DFT-PBE gives indium gallium aluminum nitride (In2GaAlN4) (space group P3m1) (P3m1-ordered, unlike-pair fraction 40%) a volume of 14 Å³ per atom.

DFT-r2SCAN gives TiVSiGe (space group Pm) (+1.6% biaxial strain in the (010) plane) a density of states within about 0.2 eV of the Fermi level of 0.564 states/eV per atom and a mean Fermi velocity of 3.743 10⁵ m/s.

DFT-r2SCAN gives lanthanum yttrium oxide (La3YO6) (space group Pm) (under biaxial strain of -0.5% in the (001) plane) a lattice constant a of 6.016 Å, a lattice constant b of 3.859 Å, a lattice constant c of 6.734 Å, a density of 6.392 g/cm³, a mean distance to the nearest neighbour of 2.348 Å and a shortest distance from Y to its first shell of neighbours of 2.241 Å.

PET-OMAD-S (machine-learned potential) gives potassium sodium zinc fluoride (KNaZn2F6) (space group Fm-3m) (at a pressure of 3 GPa) a volume of 13 Å³ per atom.

CHGNet 0.3.0 (machine-learned potential) predicts that cobalt nickel silicide (Co3NiSi4) (space group R3) (under biaxial strain of +0.75% in the (0001) plane) has an energy relative to the unstrained cell of 0.918 meV/atom and a mean in-plane stress, positive in tension of 1.653 GPa.

DFT-PBE predicts that a two-dimensional (2D) nanosheet of AsSbSTe2 (biaxial strain ε∥ = -2%) has an energy relative to the unstrained cell of 6.910 meV/atom and a mean in-plane stress, positive in tension of -2.022 N/m.

DFT-r2SCAN gives FeCo2Nb2O8 (space group C2/c) a calculated gap between filled and empty bands at the mesh's k-points, which can be wider than the band gap (0 if under 0.1 eV) of 0.00 eV.

PET-MAD-S 1.6 (machine-learned potential) gives nickeline (NiAs) (space group P6_3/mmc) (at a pressure of 5 GPa) a volume of 14 Å³ per atom. When NiAs (P63/mmc) at ambient pressure is measured, the volume is 14.07 Å³/atom (diffraction).

PBE+U predicts that calcium chromium oxide (Ca3Cr2O7) (space group Cmc2_1) has a volume of 12 Å³ per atom.

DFT-r2SCAN gives indium aluminum phosphide (InAlP2) (space group P3m1) a bulk modulus of 78 GPa.

DFT-PBE gives Y11Co4In9 intermetallic (space group Cmmm) a largest spin moment on one atom of 0.020 μB.

DFT-PBEsol predicts that niobium tungsten silicide (NbWSi4) (space group Amm2) (under biaxial strain of +0.75% in the (010) plane) has a density of states within about 0.2 eV of the Fermi level of 0.603 states/eV per atom.